Simulation summary

SrSmCoO4 in Cmcm by PBE+U -> formation energy from the elements -2.72 eV per atom
cubic strontium dichloride by GGA-PBE -> cell volume per atom 29.2 A^3/atom [experiment: volume = 28.30 Å³/atom (diffraction)]
Co5N8 in F-43m by GGA-PBEsol -> ρ_calc 5.473 g/cm^3, mean nearest-neighbor separation 1.814 Å, a 7.903 Å, average distance from the N site to its first coordination shell 1.871 Å
lithium hexafluoroarsenate(V) (LiAsF6) in R-3 by GGA-PBEsol (remark: doubtful) -> a 5.073 Å [experiment: a = 5.016, c = 13.028 Å (powder XRD)]
AuLi5Cl6 in R3 by GGA-PBE -> ρ_calc 2.811 g/cm^3, mean nearest-neighbor separation 2.395 Å, a 6.838 Å, c lattice constant 19.45 Å, Li-site bond length averaged over the 4 nearest neighbours 2.394 Å
TaNbAsBi in Imm2 by PET-OMAD-S (machine-learned potential) -> compression modulus 143 GPa
CsCl-type VFe by LDA -> C44 75.30 GPa, max. atomic spin moment ms 0.720 μB [experiment: ordered moment = 1.14 μB (CsCl type, ordered, for Fe, approximate, derived from sublattice moments of 80% ordered sample)]
zirconium(IV) selenide (ZrSe2) in P-3m1 by PBE+D3(BJ) (remark: without LO-TO splitting) -> highest Γ-point phonon frequency 249 1/cm
Ni3Au3Sn2 in Pm by GGA-PBEsol -> average DOS within approximately ±0.2 eV of the Fermi level 0.481 states/eV per atom
Ce2TiAlO6 in P4/mmm by SevenNet-l3i5 (machine-learned potential) -> formation energy from the elements -3.14 eV per atom
CsCl-type ruthenium monosilicide, +2% biaxial strain in the (001) plane by optB88-vdW (remark: without LO-TO splitting) -> highest Γ-point phonon frequency 169 1/cm
AuCu2AsS4 in P-42m by PW91 -> formation energy from the elements -0.10 eV per atom
BVSe4 in Cmmm, at 15 GPa by r²SCAN -> magnetization M 0.08 μB per atom
MgMn2SbBi in P3m1 by RPBE -> average DOS within approximately ±0.2 eV of the Fermi level 0.943 states/eV per atom, spin polarisation in the vicinity of the Fermi level 5.27 %, max. atomic spin moment ms 1.661 μB
cobalt metal (Co) in Fd-3m by LDA (remark: doubtful) -> magnetization M 1.49 μB per atom [experiment: Co (P63/mmc): saturation moment per atom = 1.7 μB (bulk)]
Mo2S3Se in P2_1/m, -1.2% biaxial strain in the (001) plane by r²SCAN+D3(BJ) -> cell volume per atom 18.2 A^3/atom
RbLaZr2S6 in P4/mmm by SevenNet-l3i5 (machine-learned potential) -> compression modulus 76 GPa
AlB7P8 in P-6m2 by GFN1-xTB (tight binding) -> cell volume per atom 17.2 A^3/atom
BaMnAsBi in I4/mmm by r²SCAN -> calculated electronic band gap 0.00 eV
RuIr3O8 in C2/m by r²SCAN -> calculated electronic band gap 0.00 eV
RuNiSi2 in P21 by LDA -> cell volume per atom 11.8 A^3/atom
CoPtCu2 in Cmmm by GGA-PBE -> average DOS within approximately ±0.2 eV of the Fermi level 1.122 states/eV per atom, Fermi velocity averaged over the Fermi surface 2.687 10⁵ m/s, spin polarisation in the vicinity of the Fermi level -70.55 %, max. atomic spin moment ms 1.832 μB, orientationally averaged unscreened plasma frequency 5.590 eV, ρ0λ averaged over transport directions 7.568 10⁻¹⁶ Ω m²
FeCr2BiO8 in P-3m1 by PBE+U -> max. atomic spin moment ms 3.720 μB
MgGe2HfO5 in P3m1 by r²SCAN+rVV10 -> cell volume per atom 15.0 A^3/atom